Computed values

## Sb2Te3 (space group R-3m, #166), neutral tellurium vacancy (6-fold site), Te-rich environment, 35 atoms per supercell
PBE+D3(BJ) results
remark: doubtful
energy of formation: 1.78 eV

## Fe2DyGe2(100) surface (space group I4/mmm, #139), thickness t = 4.0 Å
DFT-PBE results
theoretical Eg: 0.00 eV
lab value: bulk Fe2DyGe2 (I4/mmm): band gap = 0 eV (metallic, no gap)

## In2GaAlO6 (space group R3)
HSE06@PBE results
theoretical largest energy gap near the Fermi level: 3.736 eV
theoretical E_gap (HOMO-LUMO): 3.736 eV

## TlSe-type InTlTe2(101) surface, thickness t = 10.9 Å
HSE06@PBE results
ionization energy: 5.16 eV

## ordered In0.5Ga0.5Bi(001) surface (space group P-4m2, #115), thickness t = 4.8 Å
DFT-PBEsol results
mean distance to the closest neighbouring atom: 2.995 angstrom
z_max − z_min of the slab's atomic positions: 3.610 angstrom
shortest interatomic contact: 2.995 angstrom

## rutile CrO2 (space group P42/mnm, #136), substitutional vanadium impurity at the chromium site, 1 out of 8
DFT-PBEsol results
remark: doubtful: the average over energy may be far from the value at the Fermi level itself, and can even change the other way
degree of spin polarisation around EF: 91.42 %

## HgCd5SeTe5 (space group P1, #1)
SevenNet-0 (machine-learned potential) results
cell volume per atom: 35.4 A^3/atom

## BiSbSe3, substitutional phosphorus impurity at the selenium site (next to 3 Sb) in a sheet, 1 out of 21
BLYP+D3 results
theoretical largest energy gap near the Fermi level: 0.752 eV
theoretical E_gap (HOMO-LUMO): 0.000 eV

## HfSnO3 (space group R-3, #148), sheet, 2 ML
rev-vdW-DF2 results
theoretical Eg: 2.60 eV

## PtSnS2Se2 (space group P2/m, #10)
PBE+D3(BJ) results
theoretical Eg: 0.28 eV

## NaO (space group P-62m, #189), neutral sodium vacancy (site 1 of 2), simulation box of 36 atoms
RPBE results
theoretical largest energy gap near the Fermi level: 1.891 eV
theoretical E_gap (HOMO-LUMO): 0.000 eV

## ordered InAs0.75P0.25 (space group P-43m, #215), neutral interstitial oxygen, 32-atom simulation cell, with respect to the elemental phases
DFT-PBE results
energy of formation: -1.46 eV

## GaTlSeTe (space group R3m, #160), sheet, 1 layer thick
rev-vdW-DF2 results
remark: doubtful
ionization energy: 6.29 eV

## NbTaO5(010) surface (space group P21/m, #11), thickness t = 9.6 Å
DFT-PBEsol results
ionization energy: 6.19 eV

## ordered W0.5Mo0.5S0.25Se1.75 (space group Cm, #8), neutral molybdenum vacancy (site 1 of 2), 24-atom simulation cell, with respect to the elemental phases
r2SCAN+D3(BJ) results
remark: doubtful: it includes the strain energy of another functional's geometry
energy of formation: 5.32 eV

## MoPt2-type Ni2V(010) surface, thickness t = 8.8 Å
DFT-PBE results
mean density of states in a window of roughly ±0.2 eV centred on EF: 1.267 states/eV per atom

## FeNbSb half-Heusler(110) surface, thickness t = 8.4 Å
DFT-r2SCAN results
remark: doubtful
E_vac − EF: 4.15 eV

## ZrHfCN(11-20) surface (space group R3m, #160), thickness t = 8.2 Å
DFT-PBE results
surface energy σ: 3.01 J m-2

## ordered In0.5Ga0.5S (space group P63mc, #186)
DFT (LDA) results
lowest optical phonon frequency at Γ (imaginary shown as negative): 20.25 cm^-1

## TiOBr (space group Pmmn, #59)
DFT (LDA) results
mean density of states in a window of roughly ±0.2 eV centred on EF: 0.524 states/eV per atom

## ordered Hf0.125Ti0.875Si (space group Pm, #6), neutral silicon vacancy (site 3 of 8), simulation box of 32 atoms
r2SCAN+rVV10 results
mean density of states in a window of roughly ±0.4 eV centred on EF: 0.487 states/eV per atom

## ordered NiCl1.5Br0.5 (space group C2/m, #12), sheet, 2 ML
DFT-PBE results
theoretical Eg: 1.01 eV

## ordered In0.2Al0.8Sb (space group Cm, #8), substitutional cadmium impurity at the aluminum site (site 3 of 4), 1 out of 12
DFT-PBEsol results
unit-cell edge length a: 7.657 angstrom
b lattice parameter: 4.424 angstrom
unit-cell parameter c: 18.20 angstrom
⟨dNN⟩ (dopant site, 4-fold coordination): 2.769 angstrom
relative change in volume per atom: 0.585 %

## ordered AgNaCl1.5Br0.5 (space group Pmm2, #25), neutral antisite chlorine on the bromine sublattice, +2.4% biaxial strain in the (001) plane of the ordered structure, 32-atom supercell, referenced to the pure elements
DFT-PBE results
energy of formation: -0.29 eV